Simulation summary

PBEsol predicts that hexagonal ordered CrP0.5As0.5 in No. 187 (P = 6 GPa) has a magnetic moment of 1.0 μB/atom.
PBE predicts that fcc Co has an elastic Debye temperature θ_D of 512.0 K. Experimentally, Co (Fm-3m) has a Debye temperature of 410 K (cubic).
mBJ predicts that NiWO4 in P2/c (-1.5% biaxial strain in the (001) plane) has a largest on-site spin moment of 1.785 μB. Experiment gives NiWO4 (P2/c) an ordered moment of 2.25 μB (for Ni, by neutron diffraction, on a single crystal).
LDA gives tetragonal CuO in No. 129 an average volume per atom of 11 A^3/atom. In experiments on CuO (C2/c), the volume is 10.13 Å³/atom (diffraction).
PBEsol gives InGa2Al3N6 in P3m1 (-1% uniaxial strain along [0001]) a conduction-band effective mass of 0.25 m₀.
HSE06@PBE gives rhombohedral Li7TaO6 in No. 146 (uniaxial [1-100] strain of +1.5%, laterally clamped) a calculated band gap of 6.4 eV.
PET-MAD-S 1.6+D3(BJ) (machine-learned potential) gives trigonal ordered Ti0.5Zr0.5S2 in No. 156 (-0.75% [11-20] uniaxial strain) a strain energy E_s of 0.468 meV atom⁻¹ and a uniaxial stress (+ tensile, − compressive) of -0.965 GPa.
SevenNet-l3i5 (machine-learned potential) predicts that KLaPdO3 in C2/m (-1.6% biaxial strain in the (010) plane) has an average volume per atom of 16 A^3/atom. As measured, unstrained KLaPdO3 (C2/m) has a volume of 15.97 Å³/atom (294 K, diffraction).
PBE predicts that orthorhombic ordered Hf0.25Zr0.5Ti0.25O2 in No. 65 (under biaxial strain of -3% in the (001) plane) has an average volume per atom of 12 A^3/atom.
LDA predicts that monoclinic InYTe3 in No. 9 has a calculated band gap of 0.5 eV.
PBEsol gives tetragonal RuRhNiAl3 in No. 99 an average volume per atom of 13 A^3/atom.
r2SCAN gives TlCuZrN2 in P-4m2 an average volume per atom of 18 A^3/atom.
HSE06 gives hexagonal ordered Cs0.5Li0.5Te in No. 194 (P = 1.5 GPa) a calculated band gap of 0.4 eV.
r2SCAN predicts that cubic perovskite CaHfO3 in Pm-3m has a calculated band gap of 4.3 eV.
PBEsol predicts that rhombohedral CsPbCl3 in No. 160 (under biaxial strain of -0.5% in the (0001) plane) (remark: without LO-TO splitting) has a highest Γ-point phonon frequency of 141 cm⁻¹.
PBEsol predicts that monoclinic In3AuSn in No. 8 has an E_form of -0.1 eV atom⁻¹.